Computed values

Crystal, Space group, Case, Theory, Remark, Electron work function [eV], expt.
AgSe, F-43m, "(110) slab, film 14.8 angstroms in thickness", GGA-PBE, -, 5.77, -
W2Ta, P-3m1, "(10-10) slab, film 11.8 angstroms in thickness", WC, -, 4.37, -
Fe2Ni, C2/m, "(100) surface, 18.4 Å film", r²SCAN, -, 4.91, -
L10 MnGa, P4/mmm, "(101) slab, film 8.7 angstroms in thickness", GGA-PBE, -, 4.52, -
TiNiCu, I4mm, "(110) slab, film 8.7 angstroms in thickness", GGA-PBE, -, 4.26, -
IrCo3, Cmc21, "(110) slab, film 4.4 angstroms in thickness", GGA-PBE, -, 4.83, -
3R-niobium diselenide, R3m, "two-dimensional (2D) nanosheet, 1 ML", PBE+D3(BJ), -, 5.50, NbSe2 (P63/mmc): work function = 5.9 eV
Fe3Sn, P63/mmc, "(0001) slab, film 4.3 angstroms in thickness", GGA-PBEsol, -, 4.59, -
PtNiAl3, -, "(11-20) thin film, around 8 angstroms thick, outermost aluminum swapped out for ruthenium", r²SCAN, doubtful, 4.81, -
Pt2Al3, P-3m1, "(10-10) slab, film 3.7 angstroms in thickness", GGA-PBEsol, -, 4.62, -
AgAl, P-6m2, "(11-20) slab, film 4.4 angstroms in thickness", GGA-PBE, -, 4.35, -
CaHfPt2, Amm2, "(010) slab, film 5.1 angstroms in thickness", GGA-PBEsol, -, 3.31, -
Cr3Se4, C2/m, "(001) surface, 16.8 Å film", LDA, -, 4.94, -
AuPdSn2, -, "(11-20) film, about 8 Å thick, with In for the outermost Sn", GGA-PBE, -, 4.17, -
HfZrSe2Te2, P2/m, "two-dimensional (2D) nanosheet, number of layers: 2", LDA, -, 5.24, -
3R-tantalum diselenide, -, "two-dimensional (2D) nanosheet, number of layers: 2", LDA, -, 5.50, "TaSe2 (P63/mmc): work function = 5.5 eV (film, 4 layers, in-situ ultraviolet photoemission)"
WGe, P213, "(001) slab, film 10.0 angstroms in thickness", GGA-PBE, -, 4.35, -
VCrAs2, Pmc21, "(010) slab, film 6.2 angstroms in thickness", GGA-PBEsol, -, 3.37, -
molybdenum, Im-3m, "(111) slab, film 6.4 angstroms in thickness", GGA-PBE, -, 3.94, "work function = 4.3 eV (single crystal, (111) face, thermionic emission)"
CuBi2, I4/mcm, "(101) slab, film 4.4 angstroms in thickness", LDA, -, 4.05, -
Ti4S4TeSe3, P3m1, "two-dimensional (2D) nanosheet, number of layers: 2", RPBE, -, 5.28, -
TiW4, C2/m, "(001) slab, film 8.2 angstroms in thickness", PW91, -, 3.56, -
MnP-type zirconium monotelluride, Pnma, "(010) slab, film 9.3 angstroms in thickness", LDA, -, 3.99, -
zinc-blende indium bismuthide, -, "(110) slab, film 14.5 angstroms in thickness", GGA-PBE, -, 4.13, -
bismuth, -, "(11-20) thin film, around 9 angstroms thick, outermost bismuth swapped out for indium", GGA-PBEsol, -, 4.08, -
manganese phosphorus triselenide, C2/m, "two-dimensional (2D) nanosheet, 1 ML", LDA, -, 4.85, -
FeCo3, -, "(001) thin film, thickness ≈ 8 Å, indexed as {111} in the underlying cubic cell", vdW-DF-cx, -, 4.92, -
CaCo2As2, I4/mmm, "(101) slab, film 7.5 angstroms in thickness", r²SCAN, doubtful, 4.45, -
NiSi2, -, "(111) film, about 9 Å thick, with V for the outermost Si", GGA-PBEsol, -, 4.00, -
NbMoN2, P-6m2, "(11-20) slab, film 7.4 angstroms in thickness", AM05, -, 3.77, -
HfTiS2Se2, Pm, "two-dimensional (2D) nanosheet, number of layers: 2", GGA-PBE, doubtful, 5.35, -
MgAl, Fd-3m, "(001) slab, film 4.2 angstroms in thickness", GGA-PBEsol, -, 3.67, -